{"compound": "Mg₂In₃GaO₈", "space_group": "R3̄m", "system": "constrained to the Cd₂In₃GaO₈ lattice", "method": "HISS", "calculated direct band gap [eV]": 4.064}
{"compound": "Ag₂InBiCl₆", "space_group": "R3", "system": "constrained to the Na₂InBiCl₆ lattice", "method": "DFT-HSE06", "calculated direct band gap [eV]": 3.803}
{"compound": "LiScNiSi", "space_group": "F4̄3m", "system": "+2.4% (001) biaxial strain", "method": "PET-OMat-S (machine-learned potential)", "ΔE vs. the undeformed cell [meV per atom]": 9.797, "mean in-plane stress σ_∥ (positive = tensile) [GPa]": 4.752}
{"compound": "Pb₃S₂Se", "space_group": "C2/c", "system": "-1.6% (001) biaxial strain", "method": "DFT-HSE06", "calculated direct band gap [eV]": 0.766, "ΔE vs. the undeformed cell [meV per atom]": 3.713, "mean in-plane stress σ_∥ (positive = tensile) [GPa]": -1.369}
{"compound": "AuInS₂", "space_group": "R3̄m", "system": "under uniaxial strain of +1% in the [0001] direction", "method": "ωB97X", "calculated band gap [eV]": 6.2}
{"compound": "BaO₂", "space_group": "Cmcm", "system": "-3.6% [010] uniaxial strain, lateral dimensions fixed", "experimental value": "unstrained BaO2 (I4/mmm): highest zone-centre phonon 843 cm⁻¹ (powder, Raman)", "method": "GAM", "remark": "doubtful: it relaxed to a cell whose proportions differ from the given one's by over 8%; without LO-TO splitting", "highest-frequency Γ mode without LO–TO splitting [cm-1]": 852}
{"compound": "K₂SiCl₆", "space_group": "Fm3̄m", "method": "DFT-PBEsol", "calculated direct band gap [eV]": 2.992}
{"compound": "Ca₂PtNiGe₂", "space_group": "P4̄m2", "method": "PET-OMat-S (machine-learned potential)", "Hill-averaged shear modulus G_H [GPa]": 24.44, "Hill Young's modulus E_H [GPa]": 64.18, "elastic tensor component C11 [GPa]": 98.13, "elastic tensor component C12 [GPa]": 19.33, "elastic tensor component C13 [GPa]": 50.31, "elastic tensor component C33 [GPa]": 80.54}
{"compound": "CaFe2As2", "space_group": "P-3m1", "method": "DFT-r2SCAN", "remark": "not the ground state", "lowest zone-center optical phonon frequency (negative if imaginary) [cm-1]": 97.53}
{"compound": "V₂Fe", "space_group": "P3̄m1", "system": "P = 2.5 GPa", "method": "DFT-r2SCAN", "lowest zone-center optical phonon frequency (negative if imaginary) [cm-1]": 253.2}
{"compound": "Ta2CrMn", "space_group": "P4/mmm", "method": "SevenNet-0 (machine-learned potential)", "remark": "without LO-TO splitting", "highest-frequency Γ mode without LO–TO splitting [cm-1]": 217}
{"compound": "Ba₂ZnSi", "space_group": "R3m", "system": "constrained to the Ba₂AuSi lattice", "method": "DFT-r2SCAN", "basal-plane resistivity scaling figure of merit (ρ_0λ) [10⁻¹⁶ Ω m²]": 45.16, "ρ_0λ along c [10⁻¹⁶ Ω m²]": 77.30}
{"compound": "rhombohedral BiAlO₃", "method": "DFT-HSE06", "calculated direct band gap [eV]": 4.217}
{"compound": "β-AgAlO₂", "system": "-3.6% (001) biaxial strain", "method": "DFT-PBEsol", "remark": "doubtful", "average high-frequency dielectric constant": 4.645, "polarization-averaged long-wavelength refractive index": 2.155}
{"compound": "Cd2Zn2SeTe3", "space_group": "R3m", "method": "PET-OMAD-S (machine-learned potential)", "Hill-averaged shear modulus G_H [GPa]": 17.82, "Hill Young's modulus E_H [GPa]": 47.40, "elastic tensor component C11 [GPa]": 74.08, "elastic tensor component C12 [GPa]": 33.54, "elastic tensor component C13 [GPa]": 29.92, "elastic tensor component C33 [GPa]": 82.74}
{"compound": "Ag₂RaSiS₄", "space_group": "I4̄2m", "method": "PBEsol+SOC", "volume [Å^3/atom]": 23}